Crystal	Space group	Case	Theory	Remark	Result	expt.
tetragonal TaVN	P4/nmm, #129	-	PBEsol	-	V/N 11 Å^3/atom	-
orthorhombic Ag2CdSiSe4	Fmm2, #42	-	HSE06@PBE	-	calculated band gap 1.3 eV	-
černýite (Cu2CdSnS4)	-	-2.4% biaxial strain in the (001) plane	PBE+D3	-	V/N 21 Å^3/atom	-
hexagonal Sc2GaBi3	P-6m2, #187	on the lattice of Sc2AlBi3	PBE	-	density of states within about 0.2 eV of the Fermi energy 0.675 states/eV per atom	-
rock-salt ZrN	Fm-3m	-	TPSS	-	ΔEf -1.9 eV atom⁻¹	formation enthalpy = -87 kcal/mol (298 K)
monoclinic TaNbO5	P2/m, #10	-	r2SCAN	doubtful	electron band mass 0.72 m_e	-
Ni4GeSi3	R3	-	MACE-MPA-0 (machine-learned potential)	-	C44 47.75 GPa	-
tetragonal TlAsGe2N4	I-4, #82	at 4 GPa	LDA	-	V/N 13 Å^3/atom	-
rhombohedral ordered Ge1.5Si1.5N4	R3, #146	+1.5% uniaxial strain along [0001]	MACE-MPA-0 (machine-learned potential)	-	strain energy 2.801 meV atom⁻¹; uniaxial stress (tension positive) 5.511 GPa	-
VSe2	-	sheet, on the lattice of VS2	LDA (VWN)	-	calculated band gap 0.0 eV	-
rhombohedral Y2NiAlO6	R-3, #148	-2% biaxial strain in the (0001) plane	SevenNet-0 (machine-learned potential)	-	V/N 11 Å^3/atom	-
monoclinic NbMo3S6Se2	Pm, #6	-	r²SCAN+D3(BJ)	-	ΔEf -1.0 eV atom⁻¹	-
tetragonal Pb3ZrHf2O9	P4/mmm, #123	-	LDA	-	ΔEf -2.9 eV atom⁻¹	-
WSSe	-	2D sheet	PBEsol	-	calculated smallest direct gap 1.617 eV	-
orthorhombic MnTe	Cmcm, #63	-	PBEsol	-	V/N 21 Å^3/atom	MnTe (P63/mmc): volume = 26.62 Å³/atom (diffraction)
tetragonal ordered BaZr0.5Hf0.5O3	P4/mmm, #123	-	PBE	-	electron band mass 0.51 m_e	-
trigonal ordered Ti0.5Zr0.5S2	P3m1, #156	-1.5% uniaxial strain along [11-20]	PBE+D3(BJ)	-	calculated band gap 0.2 eV	-
hexagonal MoSSe	P-6m2, #187	P-6m2 order with 30% unlike pairs	r²SCAN+D3(BJ)	-	E − E(P-6m2 order, 35% unlike pairs) 1.579 meV atom⁻¹	-
rhombohedral BiGaN2	R-3m, #166	-	MACE-MPA-0 (machine-learned potential)	-	V/N 13 Å^3/atom	-
zincblende GaN	F-43m, #216	+0.5% uniaxial strain along [111]	PBEsol	-	strain energy 0.303 meV atom⁻¹; uniaxial stress (tension positive) 1.815 GPa	-
orthorhombic CaMgCo2Al8	Cmmm, #65	+2% biaxial strain in the (001) plane	PET-OMat-S (machine-learned potential)	-	strain energy 3.232 meV atom⁻¹; average in-plane stress (σxx + σyy)/2 (tensile > 0) 1.310 GPa	-
rhombohedral Co2PdNi4	R-3m, #166	-	EAM (force field)	-	lowest zone-center optical phonon frequency (negative if imaginary) 53.71 cm⁻¹	-
orthorhombic ordered Ga0.6Al0.4N	Imm2, #44	-	HSE06@PBE	-	calculated band gap 3.9 eV	Ga0.6Al0.4N (alloy, wurtzite, P63mc): band gap = 4.22 eV (film, 295 K, optical transmission)
Sr2ZrRuO6	I4/m	-1.5% biaxial strain in the (001) plane	PBEsol	-	net magnetic moment μ 0.2 μB/atom	-